## GaO3Si (P-31m, trigonal)
r²SCAN results
κph,a (300 K, r2SCAN BTE): 49.65 W/(m K)
lattice thermal cond. κ_latt ∥ b (T = 300 K, r2SCAN, Boltzmann eq.): 49.65 W/(m K)
r2SCAN BTE lattice thermal conductivity along c at 300 K: 29.91 W/(m K)
Λ50 at 300 K (phonon BTE, r2SCAN): 293.9 nm
average lattice thermal conductivity κL at 300 K without isotope scattering (Boltzmann transport equation, r2SCAN): 43.65 W/(m K)
proportion of heat-carrying phonon scattering due to four-phonon interactions in an r2SCAN BTE calculation at 300 K: 2.0 %

## Ca8Ga8O19 (calcium gallium oxide) (Cm, monoclinic)
r²SCAN results
κph,a (300 K, r2SCAN BTE): 2.43 W/(m K)
lattice thermal cond. κ_latt ∥ b (T = 300 K, r2SCAN, Boltzmann eq.): 2.13 W/(m K)
r2SCAN BTE lattice thermal conductivity along c at 300 K: 2.46 W/(m K)
Λ50 at 300 K (phonon BTE, r2SCAN): 22.1 nm
average lattice thermal conductivity κL at 300 K without isotope scattering (Boltzmann transport equation, r2SCAN): 2.35 W/(m K)
proportion of heat-carrying phonon scattering due to four-phonon interactions in an r2SCAN BTE calculation at 300 K: 15.5 %

## chalcopyrite ZnSiAs2 (I-42d)
r2SCAN+rVV10 results
κph,a (300 K, r2SCAN BTE): 23.60 W/(m K)
lattice thermal cond. κ_latt ∥ b (T = 300 K, r2SCAN, Boltzmann eq.): 23.60 W/(m K)
r2SCAN BTE lattice thermal conductivity along c at 300 K: 21.35 W/(m K)
Λ50 at 300 K (phonon BTE, r2SCAN): 272.9 nm
average lattice thermal conductivity κL at 300 K without isotope scattering (Boltzmann transport equation, r2SCAN): 23.78 W/(m K)
proportion of heat-carrying phonon scattering due to four-phonon interactions in an r2SCAN BTE calculation at 300 K: 10.0 %
observed: thermal conductivity = 14 W/(m K) (300 K), thermal conductivity = 14 W/(m K) (298 K)

## K4MnCl6 (potassium manganese chloride) (R-3c, rhombohedral)
r²SCAN results
remark: without scattering by spins
κph,a (300 K, r2SCAN BTE): 0.56 W/(m K)
lattice thermal cond. κ_latt ∥ b (T = 300 K, r2SCAN, Boltzmann eq.): 0.56 W/(m K)
r2SCAN BTE lattice thermal conductivity along c at 300 K: 0.76 W/(m K)
average lattice thermal conductivity κL at 300 K without isotope scattering (Boltzmann transport equation, r2SCAN): 0.63 W/(m K)
lattice thermal conductivity along the most conductive direction at 300 K (BTE, r2SCAN): 0.76 W/(m K)

## CaGaO(BO3) (Ccc2)
r²SCAN results
κph,a (300 K, r2SCAN BTE): 3.31 W/(m K)
lattice thermal cond. κ_latt ∥ b (T = 300 K, r2SCAN, Boltzmann eq.): 3.00 W/(m K)
r2SCAN BTE lattice thermal conductivity along c at 300 K: 4.07 W/(m K)
Λ50 at 300 K (phonon BTE, r2SCAN): 40.8 nm
average lattice thermal conductivity κL at 300 K without isotope scattering (Boltzmann transport equation, r2SCAN): 3.48 W/(m K)
proportion of heat-carrying phonon scattering due to four-phonon interactions in an r2SCAN BTE calculation at 300 K: 16.0 %

## Cu2MgSiS4 (Pmn21)
r²SCAN results
κph,a (300 K, r2SCAN BTE): 5.34 W/(m K)
lattice thermal cond. κ_latt ∥ b (T = 300 K, r2SCAN, Boltzmann eq.): 4.09 W/(m K)
r2SCAN BTE lattice thermal conductivity along c at 300 K: 4.94 W/(m K)
Λ50 at 300 K (phonon BTE, r2SCAN): 133.3 nm
average lattice thermal conductivity κL at 300 K without isotope scattering (Boltzmann transport equation, r2SCAN): 4.82 W/(m K)
proportion of heat-carrying phonon scattering due to four-phonon interactions in an r2SCAN BTE calculation at 300 K: 11.7 %

## Cu2GeSeTe2 (Cmc21, orthorhombic)
r²SCAN results
remark: without scattering by electrons
κph,a (300 K, r2SCAN BTE): 5.36 W/(m K)
lattice thermal cond. κ_latt ∥ b (T = 300 K, r2SCAN, Boltzmann eq.): 4.70 W/(m K)
r2SCAN BTE lattice thermal conductivity along c at 300 K: 4.50 W/(m K)
average lattice thermal conductivity κL at 300 K without isotope scattering (Boltzmann transport equation, r2SCAN): 4.93 W/(m K)
lattice thermal conductivity along the most conductive direction at 300 K (BTE, r2SCAN): 5.36 W/(m K)

## Cu2ZnSiS4 (Pc)
r²SCAN results
κph,a (300 K, r2SCAN BTE): 6.74 W/(m K)
lattice thermal cond. κ_latt ∥ b (T = 300 K, r2SCAN, Boltzmann eq.): 5.77 W/(m K)
r2SCAN BTE lattice thermal conductivity along c at 300 K: 6.18 W/(m K)
Λ50 at 300 K (phonon BTE, r2SCAN): 184.2 nm
average lattice thermal conductivity κL at 300 K without isotope scattering (Boltzmann transport equation, r2SCAN): 6.18 W/(m K)
proportion of heat-carrying phonon scattering due to four-phonon interactions in an r2SCAN BTE calculation at 300 K: 11.9 %